With DFT (PBEsol), we obtain for Li3SbS4 in Pmn21 a magnetic moment per atom of 0.00 μ_B/atom.
Calculations on CrNi2F6 in P42/mnm with r2SCAN+U yield a maximum local magnetic moment of 3.16 μB, a saturation magnetic polarisation Js of 0.00 T and an energy change from FM to the most stable non-FM ordering of -22 meV per magnetic atom.
With a learned potential, which relaxed it where DFT didn't, we obtain for Ti4Cs3O2Te4 in I4/mmm an average atomic volume at the MLIP-relaxed geometry of 28.54 Å3/atom, a formation energy ΔEf predicted by a machine-learned interatomic potential (MLIP) for its own relaxed structure of -1.516 eV/atom and an energy above the convex hull after relaxation with a machine-learned potential alone of 72 meV per atom.
Calculations on CsS in Immm with HSE06 hybrid DFT yield a theoretical lowest direct bandgap of 2.92 eV.
Calculations on PdF2 in Immm with r2SCAN meta-GGA yield a cell volume per atom of 14.7 Å3/atom. As measured, PdF2 (P42/mnm) has a volume of 13.87 Å³/atom (diffraction).
With r2SCAN+rVV10, we obtain for U2KSe6 in Immm (remark: the magnetic order is undecided) a magnetic moment per atom of 0.46 μ_B/atom.
Calculations on NaSbS2 in P21/c with DFT (PBE) yield a magnetic moment per atom of 0.00 μ_B/atom.
Calculations on cubic perovskite RbPbCl3 in Pm-3m with r2SCAN+rVV10 yield a cell volume per atom of 35.4 Å3/atom.
Calculations on Cu4Pd in I4/m with r2SCAN meta-GGA yield a cell volume per atom of 12.2 Å3/atom. As measured, Cu4Pd (P42/m) has a volume of 12.44 Å³/atom (diffraction).
With r2SCAN+rVV10, we obtain for SnCs2F6 in P-3m1 a theoretical Eg of 6.68 eV.
With r2SCAN meta-GGA, we obtain for NbMgK2F6 in Fm-3m a heat of formation of -3.08 eV/atom.
With r2SCAN+rVV10, we obtain for IO2 in C2 a cell volume per atom of 18.8 Å3/atom. In experiments on IO2 (P21/c), the volume is 16.22 Å³/atom (298 K, diffraction).
With r2SCAN meta-GGA, we obtain for NaCdPb in Pnma a magnetic moment per atom of 0.00 μ_B/atom.
With r2SCAN meta-GGA, we obtain for PtYSi in P-6m2 a cell volume per atom of 19.1 Å3/atom.
With r2SCAN+rVV10, we obtain for SrAg2O2 in I41/amd a bulk modulus B of 80 GPa.
With DFT (PBE), we obtain for Pd2ZrGa in P63/mmc a heat of formation of -0.75 eV/atom.
With r2SCAN+U, we obtain for Li3Fe3MoO8 in R-3m a magnetic moment per atom of 0.87 μ_B/atom.
Calculations on RbAl2AsO6 in P-31m with Slack's formula on r2SCAN+rVV10's elastic constants yield a κL (Slack, 300 K) of 2.4 W/(m K).
Calculations on CoCsO2 in Fdd2 with r2SCAN+U yield a density of 5.18 g/cm³ and a formation energy ΔEcp relative to the most competing phases of 27 meV per atom.
With HSEsol, we obtain for PdAg2Br6 in Pnnm a heat of formation of -0.38 eV/atom.
Calculations on Th3K4O8 in C2/m with DFT (PBE) yield a magnetic moment per atom of 0.00 μ_B/atom.
With r2SCAN+rVV10, we obtain for CsCaP in P4/nmm a density of 3.31 g/cm³, a formation energy ΔEcp relative to the most competing phases of -103 meV per atom and an atomization energy per atom of 3.19 eV/atom.
Calculations on Fe2OF4·4H2O in Immm with r2SCAN+U+rVV10 yield a magnetic moment per atom of 0.00 μ_B/atom.
With r2SCAN+rVV10, we obtain for VF4 in Pmna a density of 3.48 g/cm³, a formation energy ΔEcp relative to the most competing phases of 10 meV per atom and an atomization energy per atom of 4.82 eV/atom. Experiment gives VF4 (P21/c) a cohesive energy of 4.63 eV per atom (heats of formation). Experiment gives VF4 (hexagonal) a density of 3.15 g/cm³.
With r2SCAN meta-GGA, we obtain for Be2CaAs2 in P-3m1 a shear modulus of elasticity of 55 GPa and a Young modulus of 132 GPa.
With HSE06 hybrid DFT, we obtain for CoF3 in Ibam a cell volume per atom of 13.5 Å3/atom. In the lab, CoF3 (R-3c) shows a volume of 12.09 Å³/atom (diffraction).
With DFT (PBE), we obtain for WB6 in P63/mmc a magnetic moment per atom of 0.00 μ_B/atom.
Calculations on Ti2CuSb3 in P-4m2 with DFT (PBE) yield a shear modulus of elasticity of 51 GPa and a Young modulus of 129 GPa.
With r2SCAN+rVV10, we obtain for 2H-AuAlO2 in P63/mmc a magnetic moment per atom of 0.00 μ_B/atom.
With r2SCAN+rVV10, we obtain for Ba2GeAs2 in P21/c a bulk modulus B of 39 GPa.
With r2SCAN meta-GGA, we obtain for GaIr2Lu in Cmcm a cell volume per atom of 17.0 Å3/atom.
Calculations on monoclinic K2TeBr6 in P21/c with r2SCAN+rVV10 yield a density of 3.83 g/cm³, a formation energy ΔEcp relative to the most competing phases of -52 meV per atom and an atomization energy per atom of 2.63 eV/atom.